- SiAsS, neutral silicon vacancy defect (Vac_Si) in a sheet, 36-atom simulation cell: HSE06 hybrid DFT electron affinity 5.06 eV
- tetragonal FeCu4S4 (I-42m, tetragonal), manganese-for-iron substitution (Mn_Fe), sublattice concentration 1/4: r2SCAN meta-GGA substitution energy -0.58 eV
- orthorhombic NbMoSe3Te (Pmn21, orthorhombic): DFT-LDA electronic density of states near the Fermi level (within about 0.4 eV) 0.662 states/eV per atom
- BaMg6Zn4 (P-6m2): OFR2 electronic density of states near the Fermi level (within about 0.4 eV) 0.412 states/eV per atom
- CsAgBr2, slab cut parallel to the (100) plane, ca. 10 Å thick, outermost silver exchanged for lithium: r2SCAN meta-GGA computed bandgap energy 3.39 eV
- monoclinic Pt2AuZn6 (C2/m, monoclinic), (001) surface plane, slab thickness = 15.7 Å: r2SCAN meta-GGA mean NN distance 2.605 angstrom, slab thickness d between the centres of the outermost atoms 14.50 angstrom, smallest interatomic separation 2.483 angstrom
- monoclinic Hf2TiSe6 (C2/m, monoclinic): MS-B86bl (remark: doubtful: it includes the strain energy of another functional's geometry) heat of formation -1.23 eV atom⁻¹
- orthorhombic CrSeI (Pmmn, orthorhombic): rVV10 heat of formation -0.60 eV atom⁻¹
- triclinic CuAg3Bi2O8 (P-1, triclinic): HSE06 hybrid DFT computed bandgap energy 0.00 eV
- Bi2Te3-type In2Te3, sodium-for-indium substitution (Na_In), sublattice concentration 1/14: r2SCAN+rVV10 (remark: doubtful: the cells may differ in a second way, such as a distortion that only some of them made, so their differences needn't come from the stated change) substitution energy 0.15 eV
- trigonal Zn6TeS5 (P31m, trigonal): HSE06 hybrid DFT computed bandgap energy 2.82 eV
- B2 VRu, lithium-for-vanadium substitution (Li_V), sublattice concentration 1/16: r2SCAN+rVV10 electronic density of states near the Fermi level (within about 0.4 eV) 1.205 states/eV per atom
- tetragonal La3Pd2Si2N3 (I4/mmm, tetragonal), (100) surface plane, slab thickness = 5.8 Å: GGA-PBEsol surface energy per unit area 1.42 J/m^2
- YScIn2N4 (P21/m), (010) surface, 6.6 Å film: r2SCAN meta-GGA computed bandgap energy 0.50 eV
- monoclinic Co5Ni2 (C2/m, monoclinic): r2SCAN meta-GGA smallest interatomic separation 2.434 angstrom
- tetragonal ZrTi2In5 (I4/mmm, tetragonal), neutral titanium vacancy defect (Vac_Ti), 32-atom simulation cell: DFT-LDA electronic density of states near the Fermi level (within about 0.4 eV) 0.600 states/eV per atom
- monoclinic Mg2Pb2S3Se (Pm, monoclinic), neutral interstitial copper atom (Cu_i), 32-atom simulation cell: GGA-PBEsol computed maximum gap around the Fermi energy 0.624 eV, computed gap between the highest occupied and lowest unoccupied levels 0.000 eV
- wurtzite ZnO, tellurium-for-zinc substitution (Te_Zn), with 5.56% tellurium: HSE06 hybrid DFT (remark: doubtful) computed maximum gap around the Fermi energy 1.262 eV; vs observed: undoped ZnO (wurtzite, P63mc): band gap 3.37 eV
- tetragonal Cu3ScAl2SiSe8 (P-4, tetragonal): MS2 (remark: doubtful: it includes the strain energy of another functional's geometry) heat of formation -0.67 eV atom⁻¹
- tetragonal Cr4Al (I4/m, tetragonal), (110) surface plane, slab thickness = 13.6 Å: GGA-PBEsol surface energy per unit area 3.72 J/m^2
- monoclinic CsTi5Se8 (C2/m, monoclinic), bromine-for-selenium substitution (Br_Se) (site 3 of 4), sublattice concentration 1/16: GGA-PBEsol substitution energy 0.06 eV
- orthorhombic Rb2PtAs2 (Cmcm, orthorhombic), (100) surface plane, slab thickness = 9.9 Å: r2SCAN meta-GGA mean NN distance 2.824 angstrom, slab thickness d between the centres of the outermost atoms 9.074 angstrom, smallest interatomic separation 2.443 angstrom
- Y5PtS4 (I4/mmm), (100) surface, 3.9 Å film: GGA-PBEsol electron work function 3.15 eV
- cubic CrFeCoGa (F-43m, cubic): r2SCAN meta-GGA (remark: doubtful) magnetization M 0.50 μB/atom; vs observed: saturation moment per atom 0.5175 μB (cubic quaternary Heusler, LiMgPdSn type, 8 K, magnetisation isotherm)